Computed values

crystal & symmetry & system & experiment & method & remark & result \\
\hline
WSnS2Te2 & Cm & sheet, 1 layer & - & HSE12s & doubtful & workfunction 5.41 eV \\
cubic CaLaCd$_2$ & #225 & - & - & DFT (LDA) & - & N(E) within ~0.4 eV of E$_F$ 0.672 states/eV per atom \\
(010) monoclinic ordered ZnSe$_{0.5}$Te$_{0.5}$ surface & #8 & film thickness 6.2 Å & bulk ZnSe0.5Te0.5 (alloy, F-43m): band gap 2.12 eV & HISS & - & calculated min. direct gap 3.102 eV \\
Zr$_3$AlC$_2$ MAX phase & - & nitrogen-on-carbon substitution, 1-in-16 replacement & - & DFT-HSE06 & - & substitution energy -1.84 eV \\
trigonal CoPdAu$_2$In & #156 & mercury-on-indium substitution, 1-in-6 replacement & - & r²SCAN+rVV10 & - & N(E) within ~0.4 eV of E$_F$ 0.454 states/eV per atom; total spin magnetic moment of the cell 0.045 Bohr magnetons; largest single-site spin moment (m$_{max}$) 2.144 Bohr magnetons \\
tetragonal AgAu$_3$In$_8$ & #89 & - & - & PET-OMat-S (machine-learned potential) & - & S-wave velocity of the polycrystalline material 0.913 km s⁻¹; elastic-constant Debye temperature T$_D$ 108.0 K \\
MgIr4Zn2Ga & P4/mmm & - & - & DFT-HSE06 & - & N(E) within ~0.4 eV of E$_F$ 0.284 states/eV per atom \\
(110) cubic TaMnRuGa surface & #216 & film thickness 4.3 Å & - & PBEsol+SOC & - & N(E) within ~0.2 eV of E$_F$ 0.840 states/eV per atom; largest single-site spin moment (m$_{max}$) 2.545 Bohr magnetons; max. abs. orbital moment on a single atom 0.035 Bohr magnetons \\
(101) tetragonal Ti$_2$Ag surface & #139 & film thickness 11.3 Å & - & DFT-HSE06 & - & N(E) within ~0.2 eV of E$_F$ 0.511 states/eV per atom \\
(100) tetragonal Na$_3$SbS$_4$ surface & #114 & film thickness 10.6 Å & - & r²SCAN+D3(BJ)-ATM & - & E$_{vac}$ − E$_{VBM}$ 6.47 eV \\
trigonal Nb$_3$V$_8$Mo & #156 & tantalum-on-niobium substitution (next to 4 Nb and 12 V), 1-in-9 replacement & - & DFT-r2SCAN & - & N(E) within ~0.4 eV of E$_F$ 0.824 states/eV per atom \\
(100) tetragonal LaCo$_2$P$_2$ surface & #129 & film thickness 8.0 Å & bulk LaCo2P2 (I4/mmm): band gap 0 eV (a metal, no gap) & r²SCAN+rVV10 & - & calculated electronic band gap 0.00 eV \\
tetragonal TiV$_3$Ru$_8$Ni$_4$ & #139 & - & - & DFT-HSE06 & - & calculated electronic band gap 0.00 eV \\
(101) tetragonal Y$_2$ScCu$_3$ surface & #123 & film thickness 6.4 Å & - & DFT-PBEsol & - & N(E) within ~0.2 eV of E$_F$ 1.132 states/eV per atom \\
(100) monoclinic W$_3$Al$_8$ surface & #12 & film thickness 8.9 Å & - & DFT-HSE06 & - & workfunction 4.15 eV \\
(010) monoclinic Y$_4$N$_2$S$_2$Se surface & #12 & film thickness 5.7 Å & - & DFT-HSE06 & - & specific surface energy 1.26 J m⁻² \\
TlGa3S4 & I422 & - & - & MACE-MPA-0 (machine-learned potential) & doubtful: the cell and its end members may not have kept one structure & energy relative to the composition-weighted average of TlS and GaS in their I4/mcm forms -116.6 meV/atom \\
Rb2NaBi & Cmcm & - & - & DFT-r2SCAN & - & mean atomic volume 43.6 Å³/atom \\
hexagonal Sc$_4$SnBiN$_2$ & #187 & - & - & DFT-HSE06 & - & N(E) within ~0.4 eV of E$_F$ 0.372 states/eV per atom \\
CdSiP$_2$ chalcopyrite & - & vanadium-on-cadmium substitution, 1-in-10 replacement & - & PBEsol0 & - & calculated energy gap between occupied and unoccupied states 1.922 eV; total spin magnetic moment of the cell 3 Bohr magnetons; largest single-site spin moment (m$_{max}$) 2.478 Bohr magnetons \\
monoclinic In$_2$Ga$_5$P$_3$Sb$_4$ & #8 & tellurium-on-phosphorus substitution (next to 4 In), 1-in-9 replacement & - & DFT-HSE06 & - & calculated energy gap between occupied and unoccupied states 0.000 eV \\
trigonal In$_3$Ga$_4$AlN$_8$ & #156 & - & - & DFT-HSE06 & - & calculated largest energy gap near the Fermi level 1.284 eV; calculated energy gap between occupied and unoccupied states 1.284 eV \\
ReB2-type WB$_2$ & - & - & WB2 (P6/mmm): volume 8.03 Å³/atom (diffraction) & DFT-PBEsol & - & mean atomic volume 9.4 Å³/atom \\
(100) tetragonal Au$_2$AgIn surface & #119 & film thickness 6.1 Å & - & r²SCAN+SOC & doubtful: it includes the strain energy of another functional's geometry & specific surface energy 0.96 J m⁻² \\
triclinic Ta$_2$AgF$_{12}$ & #2 & atomically thin sheet, 1L & - & DFT (LDA) & - & N(E) within ~0.2 eV of E$_F$ 0.379 states/eV per atom \\
(110) tetragonal ordered HgSe$_{0.5}$Te$_{0.5}$ surface & #122 & film thickness 4.5 Å & - & DFT-r2SCAN & - & E$_{vac}$ − E$_{VBM}$ 5.38 eV \\
hexagonal LuNbN$_2$ & #194 & neutral lutetium monovacancy, 32-atom host supercell, chemical potentials taken from the elemental phases & - & DFT-r2SCAN & - & defect formation energy 4.80 eV \\
BaCu$_2$Al & - & (10-10)-oriented film, thickness: approx. 7 Å, indexing: ordered cell, substitution: Ag for outermost Cu & - & DFT-HSE06 & doubtful & N(E) within ~0.2 eV of E$_F$ 0.424 states/eV per atom \\
HfWTi2O8 & Cmmm & (010) surface, 10.0 Å film & - & DFT-HSE06 & - & workfunction 4.04 eV \\
tetragonal AgGaS$_2$ & #140 & - & AgGaS2 (chalcopyrite, I-42d): refractive index 2.32 & DFT-PBEsol & - & reflectance at 589 nm 30.48 %; index of refraction n for 193 nm light 2.178; extinction coefficient at 193 nm 2.087 \\
rhombohedral Nb$_8$FeS$_9$ & #160 & dopants far apart & - & r²SCAN+rVV10 & - & N(E) within ~0.4 eV of E$_F$ 0.556 states/eV per atom; spin polarization P close to the Fermi level -12.62 %; total spin magnetic moment of the cell 5.49 Bohr magnetons; largest single-site spin moment (m$_{max}$) 3.152 Bohr magnetons \\
rhombohedral Al$_7$P$_3$As$_4$ & #160 & neutral aluminum-on-arsenic antisite defect (site 2 of 4), 56-atom supercell & - & DFT-HSE06 & - & calculated energy gap between occupied and unoccupied states 0.000 eV \\